Simulation summary

Measurements on Si3V5 (I4/mcm) find a = 9.43 Å (W5Si3 type). Within RPBE, Si₃V₅ in I4/mcm is found to have an a of 9.454 angstrom and a length of lattice vector c of 4.762 angstrom.
Experimentally, Cs (Im-3m) has a = 6.06 Å (bcc). Cs-I was studied in r2SCAN+rVV10, where its a equals 6.164 angstrom.
Experiment gives BiClTe (P63mc) a = 4.245, c = 12.399 Å (hexagonal layered low-pressure phase, single crystal, single-crystal XRD). BiClTe in P6₃mc was studied in PBEsol, where its a equals 4.231 angstrom and its length of lattice vector c equals 12.683 angstrom.
Experiment gives Ba4Ru3O10 (Cmce) a = 5.782, b = 13.279, c = 13.088 Å (300 K, neutron powder diffraction, on the paper's own axes). Ba4Ru3O10 in Cmce was studied in vdW-DF-cx, where its a equals 5.721 angstrom, its lattice parameter b equals 13.212 angstrom and its length of lattice vector c equals 12.982 angstrom.
As measured, As2Zn3 (P42/nmc) has a = 8.316, c = 11.76 Å (Zn3P2 type). As₂Zn₃ in P4₂/nmc was studied in PBE+D3, where its a equals 8.299 angstrom and its length of lattice vector c equals 11.667 angstrom.
Measurements on Ag2NbP2S8 (Pnma) find a = 12.219, b = 26.372, c = 6.752 Å (diffraction, on the paper's own axes). Ag₂NbP₂S₈ in Pnma was studied in rev-vdW-DF2, where its a equals 12.169 angstrom, its lattice parameter b equals 26.692 angstrom and its length of lattice vector c equals 6.760 angstrom.
alpha-FeP₄ in P2₁/c was studied in r²SCAN, where its a equals 4.617 angstrom, its lattice parameter b equals 13.648 angstrom, its length of lattice vector c equals 6.998 angstrom and its crystallographic angle β equals 101.54 °.
Measurements on PdAl (Pm-3m) find a = 3.03 Å (B2, phase stable above 700 C). B2 PdAl in Pm-3m was studied in revTPSS, where its a equals 3.045 angstrom.
When Cu3Pt (Pm-3m) is measured, a = 3.717 Å (cubic). Cu3Au-type Cu₃Pt was studied in PBE, where its a equals 3.727 angstrom.
Measurements on ClNa (Fm-3m) find a = 5.64 Å. ClNa was studied in revPBE+D3, where its a equals 5.585 angstrom.
When GaSe8V4 (F-43m) is measured, a = 10.141 Å (cubic lacunar spinel, powder, 300 K, x-ray diffraction). cubic GaSe₈V₄ was studied in revPBE, where its a equals 10.330 angstrom.
As measured, Ba2HgS5 (Pnma) has a = 12.19, b = 8.677, c = 8.371 Å (293 K, diffraction, on the paper's own axes). Ba2HgS5 in Pnma was studied in vdW-DF3-opt2, where its a equals 12.161 angstrom, its lattice parameter b equals 8.575 angstrom and its length of lattice vector c equals 8.309 angstrom.
Experiment gives BeI2 (I41/acd) a = 12.19, c = 21.325 Å (diffraction). Within rev-vdW-DF2, BeI₂ in I4₁/acd is found to have an a of 12.072 angstrom and a length of lattice vector c of 21.503 angstrom.
Within RPBE, sursassite Al₃H₃Mn₂O₁₄Si₃ is found to have an a of 8.872 angstrom, a lattice parameter b of 5.870 angstrom, a length of lattice vector c of 9.897 angstrom and a crystallographic angle β of 109.72 °.
EuK₂Se₅Si in P2₁/c was studied in rVV10, where its a equals 11.798 angstrom, its lattice parameter b equals 9.876 angstrom, its length of lattice vector c equals 8.862 angstrom and its crystallographic angle β equals 90.10 °.
Experimentally, ReB2 (P63/mmc) has a = 2.9, c = 7.476 Å (powder X-ray diffraction). Within revPBE, hexagonal ReB2 in P63/mmc is found to have an a of 2.921 angstrom and a length of lattice vector c of 7.513 angstrom.
Experimentally, S2Sn (P-3m1) has a = 3.65, c = 5.88 Å (hexagonal). berndtite (S₂Sn) in P-3m1 was studied in r²SCAN, where its a equals 3.677 angstrom and its length of lattice vector c equals 6.280 angstrom.
SrGeO3 in Pm-3m was studied in revPBE+D3, where its a equals 3.828 angstrom.
In experiments on LuPd (Pm-3m), a = 3.415 Å (diffraction). CsCl-type LuPd was studied in HSEsol, where its a equals 3.404 angstrom.
In experiments on Cu2Mg (Fd-3m), a = 7.066 Å (cubic fcc). Within r2SCAN+D4, C15 Cu₂Mg is found to have an a of 6.931 angstrom.
In the lab, RuSb2 (Pnnm) shows a = 5.951, b = 6.674, c = 3.179 Å (diffraction, on the paper's own axes). Within HSEsol, marcasite-type RuSb2 in Pnnm is found to have an a of 5.903 angstrom, a lattice parameter b of 6.629 angstrom and a length of lattice vector c of 3.151 angstrom.
As measured, Bi7F11O5 (C2) has a = 13.524, b = 5.529, c = 9.189 Å (293 K, powder X-ray diffraction, on the paper's own axes). Within r2SCAN+D3, Bi₇F₁₁O₅ in C2 is found to have an a of 13.485 angstrom, a lattice parameter b of 5.493 angstrom, a length of lattice vector c of 9.146 angstrom and a crystallographic angle β of 95.68 °.
In experiments on AgI (F-43m), a = 6.47 Å (cF8). Within BLYP, AgI in F-43m is found to have an a of 6.817 angstrom.
As measured, PdSe (P42/mbc) has a = 11.565, c = 6.998 Å (153 K, diffraction). PdSe in P4₂/mbc was studied in BEEF-vdW, where its a equals 11.904 angstrom and its length of lattice vector c equals 7.161 angstrom.